DFT results

* VBr2I (space group Ama2), spins up-down-up-down: r2SCAN+D3(BJ) total magnetic moment per atom 0.00 Bohr magnetons per atom
* Y2TiIrSi2 (space group P-4m2): PBEsol+SOC total magnetic moment per atom 0.15 Bohr magnetons per atom
* MoMnTe4 (space group P-3m1): r2SCAN+rVV10 total magnetic moment per atom 0.55 Bohr magnetons per atom
* PdFeOTe (space group Pmmn), spins 90° spiral: DFT-PBEsol total magnetic moment per atom 0.00 Bohr magnetons per atom
* Nb2Cr2CN2 (space group Imm2): hybrid DFT (HSE06) total magnetic moment per atom 0.59 Bohr magnetons per atom
* Mn6Ge2P (space group P-62m), spins ferromagnetic: AM05 total magnetic moment per atom 1.03 Bohr magnetons per atom
* UAuC2 (space group P4/nmm): PBEsol+SOC total magnetic moment per atom 0.28 Bohr magnetons per atom
* FeNi (space group Pm-3m), on the lattice of FePd: vdW-DF-cx total magnetic moment per atom 1.83 Bohr magnetons per atom [measured: unstrained Fe0.5Ni0.5 (alloy, Fm-3m): saturation moment per atom 1.56 μB (single crystal, 300 K, disordered, volume magnetization)]
* triple perovskite barium nickel niobate: LDA+U total magnetic moment per atom 0.13 Bohr magnetons per atom [measured: saturation moment per atom 0.1467 μB (polycrystal, in a saturating field, 1.4 K, high-field DC magnetization)]
* Cs3TiF6 (space group I4/mmm): DFT-PBEsol total magnetic moment per atom 0.10 Bohr magnetons per atom
* Sr3NiO4 (space group Pm-3m), on the lattice of Sr3PbO4: hybrid DFT (HSE06) total magnetic moment per atom 0.25 Bohr magnetons per atom
* Fe3ZnGe2 (space group P6/mmm): DFT (LDA) total magnetic moment per atom 0.77 Bohr magnetons per atom
* RuPt6Ni (space group P4/mmm), on the lattice of RuIr6Ni: hybrid DFT (HSE06) (remark: doubtful) total magnetic moment per atom 0.68 Bohr magnetons per atom
* TaCrAl6 (space group P4/mmm): TM total magnetic moment per atom 0.16 Bohr magnetons per atom
* Cs2MoBr5I (space group I4mm): DFT (LDA) total magnetic moment per atom 0.22 Bohr magnetons per atom
* UCo2Ge2 (space group I4/mmm), +0.8% biaxial strain in the (001) plane: DFT (r2SCAN) total magnetic moment per atom 0.80 Bohr magnetons per atom
* ScMn2P2 (space group I4/mmm): optB88-vdW total magnetic moment per atom 0.26 Bohr magnetons per atom
* U2SbN2 (space group P-3m1): OFR2 total magnetic moment per atom 0.60 Bohr magnetons per atom
* SmIr3B (space group Pm-3m): DFT (r2SCAN) total magnetic moment per atom 0.99 Bohr magnetons per atom
* NaHoS2 (space group R-3m): PBEsol+SOC (remark: not the ground state) total magnetic moment per atom 0.97 Bohr magnetons per atom
* YFeC2 (space group P4/nmm): hybrid DFT (HSE06) total magnetic moment per atom 0.39 Bohr magnetons per atom
* La2FeGaC (space group P4/mmm), on the lattice of Sc2FeGaC: DFT-PBEsol total magnetic moment per atom 0.00 Bohr magnetons per atom
* Ba3Fe2CuO8 (space group Pmmm): DFT (r2SCAN) total magnetic moment per atom 0.59 Bohr magnetons per atom
* Ni4Cu3Ag2 (space group Imm2): mBEEF total magnetic moment per atom 0.27 Bohr magnetons per atom